Simulation summary

GW (G₀W₀@r²SCAN) gives Cd_Zn (site 2 of 3) in ordered Hg0.625Zn0.375Te [#1] (1 in 6) a calculated widest band gap in the vicinity of the Fermi level of 0.429 eV and a calculated HOMO-LUMO gap of 0.429 eV. HSE06 hybrid DFT gives O substituting for S in RaS2 [C2/c] (1 in 16) a calculated widest band gap in the vicinity of the Fermi level of 2.712 eV and a calculated HOMO-LUMO gap of 2.712 eV. WC gives Pb_Bi in TlCu2BiCl6 [#148] (1 in 4) a calculated widest band gap in the vicinity of the Fermi level of 1.896 eV and a calculated HOMO-LUMO gap of 0.000 eV. HSE06 hybrid DFT gives InGa4N5 [Cm] a calculated widest band gap in the vicinity of the Fermi level of 2.239 eV and a calculated HOMO-LUMO gap of 2.239 eV. Experiment gives InGa4N5 (alloy, P63mc) a band gap of 2.58 eV (film, 51 nm, band-edge photoluminescence peak). HSEsol gives RbKZnGe [#38] a calculated widest band gap in the vicinity of the Fermi level of 0.723 eV and a calculated HOMO-LUMO gap of 0.723 eV. HSE06 hybrid DFT gives Au_Be in Be3ZnTe4 [#215] (1 in 12) a calculated widest band gap in the vicinity of the Fermi level of 2.327 eV and a calculated HOMO-LUMO gap of 0.000 eV. rev-vdW-DF2 gives neutral V_Pb (site 2 of 3) in MgPb6S7 [#2] (28-atom cell) a calculated widest band gap in the vicinity of the Fermi level of 0.963 eV and a calculated HOMO-LUMO gap of 0.000 eV. r2SCAN meta-GGA predicts that Er substituting for Hf in cubic Hf3N4 [I-43d] (1 in 12) (remark: doubtful) has a calculated widest band gap in the vicinity of the Fermi level of 0.774 eV. When undoped Hf3N4 (I-43d) is measured, the band gap is 1.8 eV (at an unstated temperature, by x-ray absorption and emission). HSE06 hybrid DFT gives Bi_V in Rb2VAs2 [#72] (1 in 6) (remark: doubtful) a calculated widest band gap in the vicinity of the Fermi level of 0.508 eV. PBEsol+D3 predicts that P_S (site 1 of 2) in ordered CdS0.5Se0.5 [#2] (1 in 9) has a calculated widest band gap in the vicinity of the Fermi level of 0.290 eV and a calculated HOMO-LUMO gap of 0.000 eV. r2SCAN meta-GGA predicts that Sb substituting for Sn in TlSnGaF6 [P3] (1 in 6) has a calculated widest band gap in the vicinity of the Fermi level of 3.299 eV and a calculated HOMO-LUMO gap of 0.000 eV. DFT (PBEsol) gives a neutral Se interstitial in Cd5ZnSe6 [P3m1] (36-atom cell) a calculated widest band gap in the vicinity of the Fermi level of 0.330 eV and a calculated HOMO-LUMO gap of 0.330 eV. HSE06 hybrid DFT gives Br_F in Rb2CaZnF6 [#225] (1 in 24) a calculated widest band gap in the vicinity of the Fermi level of 6.878 eV and a calculated HOMO-LUMO gap of 6.878 eV. DFT (PBEsol) gives neutral Hg_Ca in SrCaHgP2 [#36] (30-atom cell) a calculated widest band gap in the vicinity of the Fermi level of 0.497 eV and a calculated HOMO-LUMO gap of 0.497 eV. r²SCAN+D3(BJ) predicts that neutral F_i in MgCu2O4 [#141] (28-atom cell) has a calculated widest band gap in the vicinity of the Fermi level of 0.254 eV and a calculated HOMO-LUMO gap of 0.254 eV. HISS predicts that substitutional vanadium on the Zn site in ordered Hg0.5Zn0.5Se0.25Te0.75 [#115] (1 in 8) has a calculated widest band gap in the vicinity of the Fermi level of 0.803 eV, a calculated HOMO-LUMO gap of 0.803 eV, a M_tot per cell of 3 Bohr magnetons and a largest atomic spin magnetic moment of 2.641 Bohr magnetons. HSE06 hybrid DFT predicts that IrAs3 [Im-3] has a calculated widest band gap in the vicinity of the Fermi level of 0.765 eV and a calculated HOMO-LUMO gap of 0.765 eV. HSE06 hybrid DFT gives neutral V_Br (site 2 of 2) in NaLi2BiBr6 [#146] (40-atom cell) a calculated widest band gap in the vicinity of the Fermi level of 1.778 eV, a calculated HOMO-LUMO gap of 1.772 eV, a M_tot per cell of 1 Bohr magnetons and a largest atomic spin magnetic moment of 0.435 Bohr magnetons. DFT (PBEsol) gives Te_Cl in KO2Cl [#63] (1 in 8) (remark: doubtful) a calculated widest band gap in the vicinity of the Fermi level of 1.140 eV. r²SCAN0 predicts that Mn_Li in lithium niobite (LiNbO2) (1 in 8) has a calculated widest band gap in the vicinity of the Fermi level of 2.324 eV, a calculated HOMO-LUMO gap of 0.000 eV, a M_tot per cell of 4 Bohr magnetons and a largest atomic spin magnetic moment of 4.383 Bohr magnetons. r2SCAN meta-GGA predicts that a neutral Sb-on-As antisite (site 2 of 3) in Ga6As5Sb [Pmm2] (24-atom cell) has a calculated widest band gap in the vicinity of the Fermi level of 0.555 eV and a calculated HOMO-LUMO gap of 0.555 eV. HSE06 hybrid DFT gives neutral V_Zn in BeZnS2 [#122] (32-atom cell) a calculated widest band gap in the vicinity of the Fermi level of 2.680 eV, a calculated HOMO-LUMO gap of 0.537 eV, a M_tot per cell of 2 Bohr magnetons and a largest atomic spin magnetic moment of 0.307 Bohr magnetons. HSE06 hybrid DFT gives Sb_Pb (site 1 of 2) in ordered K0.5Na0.5PbBr3 [#146] (1 in 6) a calculated widest band gap in the vicinity of the Fermi level of 2.175 eV, a calculated HOMO-LUMO gap of 0.000 eV, a M_tot per cell of 1 Bohr magnetons and a largest atomic spin magnetic moment of 0.508 Bohr magnetons. HSE06 hybrid DFT predicts that a neutral P vacancy (next to 3 Ga and 1 In) in In2Ga2P3Sb [P1] (32-atom cell) has a calculated widest band gap in the vicinity of the Fermi level of 0.515 eV and a calculated HOMO-LUMO gap of 0.000 eV. HSE06 hybrid DFT predicts that Sr3Gd4O9 [#146] has a calculated widest band gap in the vicinity of the Fermi level of 4.613 eV, a calculated HOMO-LUMO gap of 4.613 eV and a largest atomic spin magnetic moment of 6.920 Bohr magnetons. HSE06 hybrid DFT predicts that HfGe3O8 [#10] has a calculated widest band gap in the vicinity of the Fermi level of 3.483 eV and a calculated HOMO-LUMO gap of 3.483 eV. HSE06 hybrid DFT predicts that Cs3CuF6 [#2] has a calculated widest band gap in the vicinity of the Fermi level of 4.082 eV, a calculated HOMO-LUMO gap of 3.849 eV and a largest atomic spin magnetic moment of 1.288 Bohr magnetons. HSE06 hybrid DFT gives half-Heusler ZrIrAs [F-43m] a calculated widest band gap in the vicinity of the Fermi level of 1.197 eV and a calculated HOMO-LUMO gap of 1.197 eV. DFT (PBEsol) gives ZrSe2 [#29] a calculated widest band gap in the vicinity of the Fermi level of 0.473 eV and a calculated HOMO-LUMO gap of 0.473 eV. Experiment gives ZrSe2 (P-3m1) a band gap of 1.18 eV. r2SCAN meta-GGA predicts that Ir substituting for Cu in chalcopyrite CuAlSe2 [I-42d] (1 in 10) has a calculated widest band gap in the vicinity of the Fermi level of 0.930 eV and a calculated HOMO-LUMO gap of 0.930 eV. In the lab, undoped CuAlSe2 (I-42d) shows a band gap of 2.67 eV (295 K). RS-DDH predicts that neutral Li_i in Li2AgBiCl6 [#146] (30-atom cell) has a calculated widest band gap in the vicinity of the Fermi level of 2.585 eV, a calculated HOMO-LUMO gap of 2.585 eV, a M_tot per cell of 1 Bohr magnetons and a largest atomic spin magnetic moment of 0.405 Bohr magnetons. r²SCAN+D3(BJ)-ATM predicts that Cd5Zn2Te7 [#160] has a calculated widest band gap in the vicinity of the Fermi level of 1.195 eV and a calculated HOMO-LUMO gap of 1.195 eV.